When tetragonal gadolinium copper oxide [I4/mmm, no. 139] is calculated with PBEsol+SOC, the density of electronic states g(E) within roughly 0.2 eV on either side of the Fermi level is 0.113 states/eV per atom, the largest local magnetic moment (spin contribution) is 6.731 μB and the maximum magnitude of the site-projected orbital moment is 0.018 μB.
When CaSnAs2O8 [C2/m] is calculated with SCAN, the electron effective mass m* is 0.44 m₀.
We ran hybrid DFT (HSE06) on Ag3P11 [Cm] (-3% biaxial strain in the (001) plane) and found that its calculated E$_g$ (direct) is 1.847 eV.
We ran DFT (PBEsol) on orthorhombic Cu$_2$CrGeSe$_4$ [Pmn2$_1$, no. 31] and found that its density of electronic states g(E) within roughly 0.4 eV on either side of the Fermi level is 0.445 states/eV per atom, its spin polarization near E$_F$ is 72.06 % and its largest local magnetic moment (spin contribution) is 3.456 μB.
When rhombohedral In$_3$Ga$_4$P$_6$As [R3m, no. 160] (+2% biaxial strain in the (0001) plane) is calculated with DFT (PBEsol), the electron effective mass m* is 0.07 m₀.
When monoclinic CsCdSbP$_2$ [C2/m, no. 12] is calculated with PET-MAD-S 1.6 (machine-learned potential), the lowest ω$_{opt}$(Γ) (< 0 if imaginary) is 43.94 cm^-1.
When tetragonal Ta$_4$RhAl [I422, no. 97] is calculated with DFT (r2SCAN), the volume per atom is 17.0 Å³/atom.
We ran PET-OMat-S (machine-learned potential) on hexagonal Ti$_2$TaC [P6$_3$/mmc, no. 194] and found that its lowest ω$_{opt}$(Γ) (< 0 if imaginary) is 25.69 cm^-1.
We ran HSE06+D3(BJ) on monoclinic C$_2$H$_2$N$_6$O$_4$ [P2$_1$/c, no. 14] (at 4.5 GPa) and found that its volume per atom is 9.3 Å³/atom. Measurements on C2H2N6O4 (P21/c) at ambient pressure find a volume of 11.47 Å³/atom (293 K, diffraction).
When tetragonal MnCu$_4$S$_5$ [I$\bar{4}$, no. 82] (-1% biaxial strain in the (001) plane) is calculated with DFT (PBEsol) (remark: doubtful: the smearing may have much effect on the result), the net magnetic moment μ is 0.10 μB per atom.
We ran r²SCAN+D3(BJ) on C16F8I2 [P21/c] (at 2 GPa) and found that its calculated energy band gap is 2.18 eV.
We ran DFT (LDA) on HfMnIrGe [F-43m] and found that its VRH Poisson's ratio is 0.350, its polycrystalline P-wave velocity is 4.844 km/s, its transverse sound velocity v$_t$ of the polycrystalline aggregate is 2.329 km/s and its Debye temperature from elastic constants is 322.7 K.
We ran TASK on monoclinic Cd$_2$Ge$_3$O$_8$ [C2/m, no. 12] (remark: doubtful) and found that its hole effective mass m$_h$* harmonically averaged over directions is 1.871 m₀.
When Ta2WGe2 [P4/mbm] (+3% biaxial strain in the (001) plane, other dimensions held) is calculated with DFT (LDA), the density of electronic states g(E) within roughly 0.2 eV on either side of the Fermi level is 0.599 states/eV per atom, the E(ε) − E(0) is 43.05 meV atom⁻¹ and the average in-plane stress (tensile positive) is 13.62 GPa.
We ran SG4 on MoP2 [Cmc21] and found that its volume per atom is 14.2 Å³/atom.
We ran DFT (r2SCAN) on tetragonal MnFeCo$_6$Ga$_4$ [I4/mmm, no. 139] (remark: doubtful) and found that its calculated energy band gap is 0.00 eV.